Calculated properties

r2SCAN meta-GGA gives Hf substituting for Ca in CsCl-type CaTl [Pm-3m] (3.12% Hf) a lattice constant a of 3.847 Å, a mean distance from the doped site to its 8 nearest neighbours of 3.140 Å and a change in volume per atom of -0.861 %. DFT (PBE) gives an As_Si center (site 2 of 2) in Ba2AgSi3 [Fddd] (1 in 12) a lattice constant a of 8.638 Å, a lattice constant b of 15.02 Å, a lattice constant c of 19.85 Å, a mean distance from the doped site to its 3 nearest neighbours of 2.577 Å and a change in volume per atom of 0.197 %. DFT (PBE) gives HfTiSi2 [P21/m] a lattice constant a of 5.142 Å, a lattice constant b of 3.713 Å, a lattice constant c of 6.751 Å, a density of 7.282 g/cm³, a mean distance to the nearest neighbour of 2.537 Å and a β of the conventional cell of 90.96 °. DFT (PBE) gives a Sn_Bi center in InBi [P4/nmm] (under +0.5% of biaxial strain in the (001) plane, 12.5% Sn) a lattice constant a of 4.995 Å, a lattice constant c of 4.932 Å, a mean distance from the doped site to its 4 nearest neighbours of 3.231 Å and a change in volume per atom of -1.353 %. r2SCAN meta-GGA gives a P_O center (next to 2 Ru and 1 W) in WRuO4 [Cmmm] (6.25% P) a lattice constant a of 6.951 Å, a lattice constant b of 6.840 Å, a lattice constant c of 2.881 Å, a mean distance from the doped site to its 3 nearest neighbours of 2.204 Å and a change in volume per atom of 4.465 %. DFT (PBE) predicts that TaTiCN [P4/mmm] has a lattice constant a of 3.091 Å and a lattice constant c of 4.381 Å. Experimentally, Si (diamond, Fd-3m) has a density of 2328 kg/m³ (298 K). DFT (PBEsol) predicts that Si [C2/m] has a lattice constant a of 13.80 Å, a lattice constant b of 3.843 Å, a lattice constant c of 6.327 Å, a density of 2.238 g/cm³, a mean distance to the nearest neighbour of 2.337 Å and a β of the conventional cell of 96.75 °. r2SCAN meta-GGA predicts that HfTi2N3 [P-3m1] has a lattice constant a of 3.085 Å and a lattice constant c of 7.459 Å. DFT-LDA predicts that BaTaNb2O6 [Amm2] has a lattice constant a of 2.928 Å, a lattice constant b of 11.77 Å and a lattice constant c of 7.298 Å. r2SCAN meta-GGA predicts that SnGe4C [P3m1] has a lattice constant a of 3.883 Å and a lattice constant c of 9.700 Å. In experiments on YAl3 (P63/mmc), a = 6.276, c = 4.582 Å. DFT (PBEsol) gives D019 YAl3 a lattice constant a of 6.230 Å and a lattice constant c of 4.565 Å. DFT (PBE) gives a Bi_Ta center in Ba2TaSnO6 [P4/mmm] (1 in 4) a lattice constant a of 4.256 Å, a lattice constant c of 8.568 Å, a mean distance from the doped site to its 6 nearest neighbours of 2.312 Å and a change in volume per atom of 3.358 %. When C (Fd-3m) is measured, a = 3.57 Å (diamond, experimental reference value) and the density is 3.52 g/cm³ (diamond, CVD). DFT (PBE) gives diamond (C) a lattice constant a of 3.571 Å, a density of 3.505 g/cm³, a mean distance to the nearest neighbour of 1.546 Å and a shortest distance between two atoms other than H of 1.546 Å. r2SCAN meta-GGA predicts that Re3MoO12 [P4/mmm] has a lattice constant a of 7.545 Å and a lattice constant c of 3.769 Å. DFT (PBE) gives Nb substituting for Zr in HfZrSiGeO8 [I-4] (1 in 4) a lattice constant a of 4.837 Å, a lattice constant c of 10.56 Å, a mean distance from the doped site to its 8 nearest neighbours of 2.190 Å and a change in volume per atom of -0.645 %. DFT (PBEsol) gives MgSnAs2 [R3m] a lattice constant a of 4.290 Å, a lattice constant c of 20.77 Å, a density of 4.408 g/cm³, a mean distance to the nearest neighbour of 2.582 Å and a shortest distance between two atoms of 2.535 Å. PBE+D3(BJ) predicts that MoSeTe [P63mc] has a lattice constant a of 3.386 Å and a lattice constant c of 13.17 Å. r2SCAN meta-GGA predicts that a Sr_Lu center in cubic Laves phase LuAl2 (1 in 8) has a lattice constant a of 7.771 Å, a mean distance from the doped site to its 16 nearest neighbours of 3.316 Å and a change in volume per atom of 2.442 %. DFT (PBE) gives a 2D form of HfSeTe (under +4.8% of biaxial strain in its plane) a lattice constant a of 4.054 Å and a height between the outermost atoms of 3.160 Å. DFT (PBEsol) gives CrFeO3 [R-3] a lattice constant a of 4.964 Å and a lattice constant c of 13.52 Å. DFT (PBE) predicts that a Ge_Si center in ε-FeSi (1 in 16) has a lattice constant a of 4.476 Å, a mean distance from the doped site to its 13 nearest neighbours of 2.598 Å and a change in volume per atom of 0.818 %. DFT (PBE) gives a Fe_Al center (next to 8 Ni and 4 Pt) in Pt3Ni3Al2 [Pmmm] (under +2.4% of biaxial strain in the (001) plane, 25% Fe) a lattice constant a of 3.729 Å, a lattice constant b of 3.930 Å, a lattice constant c of 7.369 Å, a mean distance from the doped site to its 12 nearest neighbours of 2.626 Å and a change in volume per atom of -0.110 %. In experiments on Hg2GeO4 (Fddd), a = 6.603, b = 10.596, c = 11.485 Å (on the paper's own axes). PBE+D3(BJ) gives Hg2GeO4 [Fddd] a lattice constant a of 6.748 Å, a lattice constant b of 10.96 Å, a lattice constant c of 11.54 Å, a density of 8.370 g/cm³, a mean distance to the nearest neighbour of 1.864 Å and a mean spacing of the layers of 2.741 Å. DFT-LDA predicts that LaYNb2O8 [C2] has a lattice constant a of 7.038 Å, a lattice constant b of 11.01 Å and a lattice constant c of 5.063 Å.